Calculated properties

B4HfY [Pmmm, #47] | r2SCAN (remark: without LO-TO splitting) | maximum zone-center phonon frequency (no LO-TO splitting) 805 cm⁻¹
NiSn [Pm-3m] | SevenNet-0 (machine-learned potential) (remark: without LO-TO splitting) | maximum zone-center phonon frequency (no LO-TO splitting) 94 cm⁻¹
In3SbSe2 [I4/mmm] | LDA (remark: without LO-TO splitting) | maximum zone-center phonon frequency (no LO-TO splitting) 159 cm⁻¹
GaLaLi2O4 [I-42m, #121], on the lattice of Li2LaAlO4 | GAM (remark: without LO-TO splitting) | maximum zone-center phonon frequency (no LO-TO splitting) 595 cm⁻¹
Cu5In [C2/m, #12] | PET-OMat-S (machine-learned potential) (remark: without LO-TO splitting) | maximum zone-center phonon frequency (no LO-TO splitting) 227 cm⁻¹
Zn2In3 [P-3m1] | HSE06 (remark: without LO-TO splitting) | maximum zone-center phonon frequency (no LO-TO splitting) 138 cm⁻¹
Co2LaLuSi2 [Imma, #74] | PBEsol (remark: without LO-TO splitting) | maximum zone-center phonon frequency (no LO-TO splitting) 385 cm⁻¹
AgO2Sr [P4/mmm, #123], -0.8% uniaxial strain along [001] | PBEsol (remark: without LO-TO splitting) | maximum zone-center phonon frequency (no LO-TO splitting) 562 cm⁻¹
Ca3S2Te [P-3m1, #164] | PBEsol (remark: without LO-TO splitting) | maximum zone-center phonon frequency (no LO-TO splitting) 289 cm⁻¹
Mg2NbZn3 [P4/mmm, #123] | HSE06 (remark: without LO-TO splitting) | maximum zone-center phonon frequency (no LO-TO splitting) 230 cm⁻¹
Ga2SSe2 [Cm, #8], -4.5% biaxial strain in the (100) plane, other dimensions held | PET-OMAD-S+D3(BJ) (machine-learned potential) (remark: without LO-TO splitting) | maximum zone-center phonon frequency (no LO-TO splitting) 372 cm⁻¹
C4SiTaV2 [P3m1, #156], -1% biaxial strain in the (10-10) plane | r2SCAN (remark: without LO-TO splitting) | maximum zone-center phonon frequency (no LO-TO splitting) 762 cm⁻¹
In4GaAl3As8 [I-4m2] | PBEsol (remark: without LO-TO splitting) | maximum zone-center phonon frequency (no LO-TO splitting) 341 cm⁻¹
AgMgZr [P63/mmc, #194] | HSE06 (remark: without LO-TO splitting) | maximum zone-center phonon frequency (no LO-TO splitting) 259 cm⁻¹
Ag4InO8Y3 [R-3m, #166] | MACE-MPA-0 (machine-learned potential) (remark: without LO-TO splitting) | maximum zone-center phonon frequency (no LO-TO splitting) 548 cm⁻¹
CaSeTe3Zn3 [R3m, #160] | PBEsol (remark: without LO-TO splitting) | maximum zone-center phonon frequency (no LO-TO splitting) 231 cm⁻¹
open-framework silicon (Si24), +0.5% biaxial strain in the (010) plane | r2SCAN (remark: without LO-TO splitting) | maximum zone-center phonon frequency (no LO-TO splitting) 531 cm⁻¹ [experimental value: unstrained Si (diamond cubic, Fd-3m): highest zone-centre phonon = 520 cm⁻¹ (single crystal, micro-Raman)]
Al4As2PSb [I-42m, #121] | PBEsol (remark: without LO-TO splitting) | maximum zone-center phonon frequency (no LO-TO splitting) 408 cm⁻¹
IrSb [P63/mmc, #194], +3.6% uniaxial strain along [1-100] | HSE06 (remark: without LO-TO splitting) | maximum zone-center phonon frequency (no LO-TO splitting) 191 cm⁻¹
15R-silicon carbide, +1.6% biaxial strain in the (11-20) plane, other dimensions held | HSE06 (remark: without LO-TO splitting) | maximum zone-center phonon frequency (no LO-TO splitting) 923 cm⁻¹ [experimental value: unstrained SiC (15R, R3m): highest zone-centre phonon = 965 cm⁻¹ (Raman)]
VPt2Se4Te2 [C2/m] | rVV10 (remark: without LO-TO splitting) | maximum zone-center phonon frequency (no LO-TO splitting) 224 cm⁻¹
S5SeTi2Zr [Cm, #8] | rVV10 (remark: without LO-TO splitting) | maximum zone-center phonon frequency (no LO-TO splitting) 342 cm⁻¹
Al4CdP4Te [R3m, #160], -1% uniaxial strain along [11-20] | r2SCAN (remark: without LO-TO splitting) | maximum zone-center phonon frequency (no LO-TO splitting) 454 cm⁻¹
Ag2RbPS4 [I-42m], on the lattice of Na2RbPS4 | r2SCAN (remark: without LO-TO splitting) | maximum zone-center phonon frequency (no LO-TO splitting) 489 cm⁻¹
Cl6Cs2IrRb [Fm-3m, #225] | vdW-DF-cx (remark: without LO-TO splitting) | maximum zone-center phonon frequency (no LO-TO splitting) 352 cm⁻¹
Pd3AuZn4 [P4/mmm] | PET-MAD-S 1.6 (machine-learned potential) (remark: without LO-TO splitting) | maximum zone-center phonon frequency (no LO-TO splitting) 198 cm⁻¹
chalcopyrite copper indium diselenide | PET-OMAD-S (machine-learned potential) (remark: without LO-TO splitting) | maximum zone-center phonon frequency (no LO-TO splitting) 208 cm⁻¹ [experimental value: highest zone-centre phonon = 212 cm⁻¹ (unpolarised far-infrared reflectivity)]
wurtzite InP [P63mc], -2.4% uniaxial strain along [11-20], other dimensions held | Vashishta (force field) (remark: without LO-TO splitting) | maximum zone-center phonon frequency (no LO-TO splitting) 368 cm⁻¹ [experimental value: unstrained InP (zinc blende (B3), F-43m): highest zone-centre phonon = 306.9 cm⁻¹ (confocal micro-Raman)]
HfIn2MgO6 [R3, #146], -4.5% uniaxial strain along [11-20], other dimensions held | r2SCAN (remark: without LO-TO splitting) | maximum zone-center phonon frequency (no LO-TO splitting) 711 cm⁻¹
germanium diphosphide [Pa-3, #205] | HSE06 (remark: without LO-TO splitting) | maximum zone-center phonon frequency (no LO-TO splitting) 496 cm⁻¹
Ba2SrH3O3Br3 [R3], -1% uniaxial strain along [11-20] | PBEsol (remark: without LO-TO splitting) | maximum zone-center phonon frequency (no LO-TO splitting) 3582 cm⁻¹
tungsten digermanide [I4/mmm, #139], +1.5% uniaxial strain along [100] | r2SCAN (remark: without LO-TO splitting) | maximum zone-center phonon frequency (no LO-TO splitting) 271 cm⁻¹